Simulation summary

Calculations on L-LiTa3O8 with SevenNet-0+D3(BJ) (machine-learned potential) yield a Debye temperature derived from elastic moduli of 392.3 K.

With r2SCAN meta-GGA, we obtain for FeCo2Pt3Ni2 intermetallic in P4mm a mean atomic volume of 12.8 A^3/atom.

Calculations on the (110) surface of BaCaAu2 in Fm-3m (8.0 Å film) with r2SCAN meta-GGA yield a work function φ of 2.48 eV.

Calculations on F incorporated on the O sublattice in Ca4OCl6 in P6_3mc (1 of 4 replaced) with HSE06 hybrid DFT (remark: doubtful) yield a net μ_spin per cell of 0.500 μ_B and a largest on-site spin moment of 0.055 μ_B.

Calculations on the calcium yttrium hafnium arsenide Ca3YHf2As6 in C2/m with r²SCAN+SOC (remark: doubtful: it includes the strain energy of another functional's geometry) yield a heat of formation of -1.41 eV per atom.

With HSE06 hybrid DFT, we obtain for the (11-20) facet of iridium silicide Ir3Si2 in P-3m1 (4.0 Å thick) a N(E) within ~0.2 eV of E_F of 0.407 states/eV per atom.

With HSE06 hybrid DFT, we obtain for I substituting for Te (next to 2 In, 1 La and 3 Sr) in Sr2LaInTe4 in P2/m (1 in 16) (remark: doubtful) a net μ_spin per cell of 0.000 μ_B and a largest on-site spin moment of 0.000 μ_B.

As measured, bulk Zr0.5Ti0.5O2 (alloy, Pbcn) has a band gap of 3.65 eV (diffuse reflectance at room temperature). Calculations on a (110)-oriented ordered Zr0.5Ti0.5O2 surface in I4_1md (7.1 Å thick) with DFT-LDA yield a calculated minimum direct band gap of 2.519 eV.

With DFT (PBEsol), we obtain for a (010) film of NbPd2 (about 10 Å thick, with Pt for the outermost Pd) a N(E) within ~0.2 eV of E_F of 0.901 states/eV per atom.

Calculations on Fe substituting for Cr (12-fold site) in Cr23C6 in Fm-3m (1 in 23) with DFT-LDA yield a N(E) within ~0.4 eV of E_F of 0.863 states/eV per atom.

Calculations on Er incorporated on the Nb sublattice in magnesium niobium oxide Mg3Nb6O11 in P-3m1 (1 of 12 replaced) with r2SCAN meta-GGA (remark: doubtful: it includes the strain energy of another functional's geometry) yield a substitution energy E_sub of -0.72 eV.

Calculations on a neutral Ag-on-Hf antisite (next to 9 Ag and 1 Pd) in Hf2PdAg3 in P4mm (24-atom cell, from the pure elements) with DFT-LDA (remark: doubtful: it includes the strain energy of another functional's geometry) yield a ΔE_f of 0.95 eV.

With r2SCAN meta-GGA, we obtain for Cd incorporated on the In sublattice (site 6 of 6) in ZnIn6GeN8 in Pm (1 of 12 replaced) an a of 6.081 Å, a unit-cell parameter b of 3.427 Å, a lattice parameter c of 11.25 Å, an average bond length at the dopant site (4 nearest neighbors) of 2.214 Å and a ΔV_atom/V_atom of 0.228 %.

With PBEsol+DMFT, we obtain for MgZrPdIn intermetallic in F-43m a calculated band gap of 0.00 eV.

With SevenNet-0+D3(BJ) (machine-learned potential), we obtain for BaBi2O4 in R-3m (remark: without LO-TO splitting) a highest phonon wavenumber at q = 0 (without LO–TO splitting) of 657 1/cm.

Calculations on Br incorporated on the Se sublattice (site 1 of 4) in zinc indium selenide Zn3In2Se6 in R3 (1 of 18 replaced) with BEEF-vdW yield a substitution energy E_sub of 0.60 eV.